Calculated properties

MACE-MPA-0 (machine-learned potential) predicts that RbLiCd₃O₄ (Cm, No. 8) has a volume per atom of 16.4 Å^3/atom.

r2SCAN gives MgZn2Te3 (C2221) a volume per atom of 30.3 Å^3/atom.

SevenNet-l3i5 (machine-learned potential) gives Na₂Ga₂SeTe₃ (C2, No. 5) a volume per atom of 33.0 Å^3/atom.

EAM (force field) predicts that TiMo₇ (Cmmm, No. 65) has a volume per atom of 15.8 Å^3/atom.

PBEsol gives Pt₁₀PdAu (C2/m, No. 12) a volume per atom of 15.1 Å^3/atom.

GFN1-xTB (tight binding) predicts that WMo2S5Te (P3m1) (remark: doubtful: it relaxed to a cell whose proportions differ from the given one's by over 8%) has a volume per atom of 17.4 Å^3/atom.

LDA gives Al4AsN3 (P3m1) a volume per atom of 12.9 Å^3/atom.

Measurements on TiZn3 (Pm-3m) find a volume of 15.20 Å³/atom (diffraction). PBEsol predicts that L12 TiZn₃ has a volume per atom of 14.2 Å^3/atom.

HSE06 gives Zr₄ZnGa (I422, No. 97) a volume per atom of 20.2 Å^3/atom.

PET-OMAD-S (machine-learned potential) gives SnZrI₄Cl₂ (P-1, No. 2) a volume per atom of 35.6 Å^3/atom.

r2SCAN gives Mg₃CdZr₄Zn₄ (I4mm, No. 107) a volume per atom of 19.4 Å^3/atom.

SevenNet-0 (machine-learned potential) gives LuMn2Ge2 (Fmmm) a volume per atom of 16.4 Å^3/atom.

PBEsol predicts that Tl₂MoO₂S₂ (C2/c, No. 15) has a volume per atom of 23.3 Å^3/atom.

PET-OMat-S (machine-learned potential) predicts that SrMg6Ga2 (P4/mmm) has a volume per atom of 23.8 Å^3/atom.

PBEsol gives Al₃B₄N₇ (R3m, No. 160) (pressurized to 2.5 GPa) a volume per atom of 7.8 Å^3/atom.

PBEsol gives Sr2HfAlO6 (Fm-3m) a volume per atom of 12.3 Å^3/atom.

r2SCAN-L gives ZrAuIn (P6₃mc, No. 186) a volume per atom of 21.3 Å^3/atom.

r2SCAN gives InAl2N3 (P3m1) (+1.5% biaxial strain in the (10-10) plane) a volume per atom of 12.3 Å^3/atom.

PET-OMAD-S+D3(BJ) (machine-learned potential) predicts that Na₃AsSe₄ (I-43m, No. 217) has a volume per atom of 22.3 Å^3/atom.

Experimentally, HfNBr (Pmmn) has a volume of 21.12 Å³/atom (diffraction). rVV10 predicts that β-hafnium nitride bromide has a volume per atom of 18.8 Å^3/atom.

In the lab, Ti2N (P42/mnm) shows a volume of 12.37 Å³/atom (diffraction). r2SCAN gives ε-dititanium nitride a volume per atom of 12.3 Å^3/atom.

MACE-MPA-0 (machine-learned potential) predicts that MgLa₂SiO₆ (I4/m, No. 87) ((001) in-plane biaxial strain of -1.2%) has a volume per atom of 11.1 Å^3/atom.

r2SCAN+rVV10 gives RbCoF₆ (R-3m, No. 166) a volume per atom of 14.4 Å^3/atom.

PET-OMat-S (machine-learned potential) gives Ag₁₀InSn (C2/m, No. 12) ((001) in-plane biaxial strain of +1.5%) a volume per atom of 18.8 Å^3/atom.

optB88-vdW predicts that Sn₃Si₂ (R3m, No. 160) has a volume per atom of 29.7 Å^3/atom.

PBEsol predicts that Sc₂PS (P4/mmm, No. 123) has a volume per atom of 17.5 Å^3/atom.

When Au3Zn (Cmce) is measured, the volume is 16.26 Å³/atom (diffraction). vdW-DF-C09 gives Au₃Zn (I4/mmm, No. 139) a volume per atom of 16.3 Å^3/atom.

r2SCAN+D3(BJ) gives Ba₂IrNi (R3m, No. 160) a volume per atom of 32.9 Å^3/atom.

BEEF-vdW predicts that HfMo₃N₄ (I4/mmm, No. 139) has a volume per atom of 10.6 Å^3/atom.

When Mg2PN3 (Cmc21) is measured, the volume is 10.87 Å³/atom (diffraction). PBEsol predicts that wurtzite-derived Mg₂PN₃ has a volume per atom of 10.8 Å^3/atom.

As measured, unstrained SrAg5 (P6/mmm) has a volume of 21.47 Å³/atom (diffraction). CHGNet 0.3.0 (machine-learned potential) predicts that SrAg₅ (P6/mmm, No. 191) ((11-20) in-plane biaxial strain of -3%) has a volume per atom of 22.0 Å^3/atom.

optB88-vdW predicts that BaAg₂Ge₃ (P6/mmm, No. 191) has a volume per atom of 22.9 Å^3/atom.